Simulation summary

* InGe2Sb in I-42d: SCAN+rVV10 density of states within about 0.2 eV of the Fermi level 0.043 states/eV per atom
* SrOF in C2/m, No. 12: LDA calculated smallest direct gap 3.497 eV
* Ni4GeSi in P4/mmm, No. 123: AM05 formation energy -0.3 eV per atom
* Mg3Mn2HgS6 in P3m1, No. 156: PBEsol+DMFT (remark: not the ground state) largest lasting moment of a d shell in the paramagnet 4.806 μB, largest instantaneous moment of a d shell 4.826 μB
* VMoN in P4/nmm, No. 129, on the lattice of TaMoN: PBEsol density of states within about 0.2 eV of the Fermi level 0.821 states/eV per atom, Drude plasma energy (mean over directions) 4.010 eV, Drude plasma energy (in the basal plane) 4.412 eV, resistivity times mean free path, ρλ (mean over directions) 10.52 10⁻¹⁶ Ω m², resistivity times mean free path, ρλ (in the basal plane) 8.878 10⁻¹⁶ Ω m²
* Si3Ni2 in I4/mmm: LDA (remark: doubtful: it includes the strain energy of another functional's geometry) formation energy -0.2 eV per atom
* GaAl2N3 in I4/mmm, No. 139, at 10 GPa: r2SCANh calculated smallest direct gap 5.430 eV; vs experiment: GaAl2N3 (alloy, P63mc): band gap = 4.87 eV (film, optical transmittance and reflectance)
* Na2LiNbS4 in P-42m: PET-OMat-S (machine-learned potential) elastic constant C44 1.98 GPa, Poisson's ratio (Hill average) 0.308, longitudinal speed of sound in a polycrystal 3.158 km/s, transverse speed of sound in a polycrystal 1.662 km/s, elastic Debye temperature 166.9 K
* FrRuCl2F4 in P-1, No. 2: r²SCAN (remark: not the ground state) bulk modulus 12 GPa
* scheelite SrWO4 in I41/a, No. 88: PBEsol (remark: doubtful) lattice thermal conductivity across the c axis at 300 K 2.574 W/(m K); vs experiment: thermal conductivity = 3.133 W/(m K) (in the basal plane, 303.15 K, laser flash diffusivity with DSC specific heat)
* InAlBSb3 in Cm, No. 8: HSE06 calculated band gap 0.0 eV
* SrB2Te4 in Cccm, No. 66: r²SCAN formation energy -0.4 eV per atom